Simulation summary

Within HSEsol, monoclinic LiYbW2O8 (space group P2/c) is found to have a calculated electronic band gap of 4.57 eV.

Within LDA, α-Bi is found to have a cell volume per atom of 33.5 A^3/atom. In the lab, Bi (R-3m) shows a volume of 35.07 Å³/atom (78 K, diffraction).

Within PBE0, PrPt (space group Pnma) is found to have an a-axis lattice constant of 7.355 Å, a lattice parameter b of 4.691 Å and a c lattice constant of 5.722 Å.

Within HSE, cubic Mg2Si (space group Fm-3m) (remark: of the electrons alone, at long wavelengths) is found to have a n of 3.59 and a linear birefringence of 0.000. As measured, Mg2Si (Fm-3m) has a refractive index of 3.65.

Within r2SCAN+D3, orthorhombic LiGaO2 (space group Pna2_1) is found to have an isotropic shear modulus of 50.5 GPa, a polycrystalline Young's modulus E of 129 GPa, a Poisson's ratio of a randomly oriented polycrystal of 0.282, a stiffness matrix element C11 of 185 GPa, a stiffness matrix element C12 of 76.9 GPa and a stiffness matrix element C13 of 60.0 GPa.

Within evGW0, eulytite-type Bi4Ge3O12 (on the r2SCAN structure) is found to have a calculated minimum vertical gap between the valence and conduction bands of 5.87 eV. As measured, it has a band gap of 4.1 eV (eulytite, 298 K, approximate).

Within G0W0@r2SCAN, plus r2SCAN's shift by spin-orbit coupling, ThO2 (space group Fm-3m) (on the r2SCAN structure) is found to have a calculated electronic band gap of 6.84 eV. Measurements on it find a band gap of 5.5 eV (approximate).

zinc blende AlSb was studied in B3LYP, where its Debye temperature θ_D equals 303 K. When AlSb (F-43m) is measured, the Debye temperature is 292 K (zincblende, 300 K).

orthorhombic SiP (space group Cmc2_1) was studied in SCAN, where its cell volume per atom equals 21.4 A^3/atom. When it is measured, the volume is 20.64 Å³/atom (293 K, diffraction).

Be4Si2O7(OH)2 (space group Cmc21) was studied in r2SCAN+D3, where its K_0 equals 75 GPa. When it is measured, the bulk modulus is 72 GPa (bertrandite, high-pressure X-ray diffraction).

Within LDA, monoclinic B2S3 (space group P21/c) is found to have an a-axis lattice constant of 3.834 Å, a lattice parameter b of 10.573 Å, a c lattice constant of 18.303 Å and a β of 98.70 deg.

Within B3LYP, scheelite-type BaWO4 (space group I41/a) is found to have a cell volume per atom of 17.5 A^3/atom.

Within r2SCANh, Ag2PdO2 (space group Immm) is found to have a cell volume per atom of 13.6 A^3/atom. Experiment gives Ag2PdO2 (Immm) a volume of 13.56 Å³/atom (diffraction).

Within r²SCAN, wittichenite (BiCu3S3) is found to have an energy required to separate the solid into free neutral atoms of 3.54 eV atom⁻¹.

Within BEEF-vdW, pyrite-type PtSb2 (space group Pa-3) is found to have a cell volume per atom of 24.1 A^3/atom. In the lab, it shows a volume of 22.28 Å³/atom (diffraction).

tetragonal InPS4 (space group I-4) was studied in GGA-PBE, where its cell volume per atom equals 26.2 A^3/atom. In experiments on InPS4 (I-4), the volume is 23.87 Å³/atom (diffraction).